First-principles data

AgAl3 in Pmmn, orthorhombic / r²SCAN / volume: 16 Å³/atom
Li2OsCl6 in R-3 / LDA / density of states N(E) averaged over approximately EF ± 0.4 eV: 0.512 states/eV per atom / near-EF spin polarization: -58.53 % / largest on-site spin moment: 1.373 Bohr magnetons
La2Pt2Au in P4/mbm, tetragonal, neutral H interstitial, supercell size: 30 atoms, reference: pure elements / PBEsol / formation energy: -0.3 eV
melilite-type Sr2MnGe2OS6 / HSE06 (remark: not the ground state) / calculated largest eigenvalue gap in the neighborhood of the Fermi level: 3.184 eV / calculated E_LUMO − E_HOMO: 3.184 eV / largest on-site spin moment: 4.460 Bohr magnetons [measured: band gap = 3.51 eV (optical)]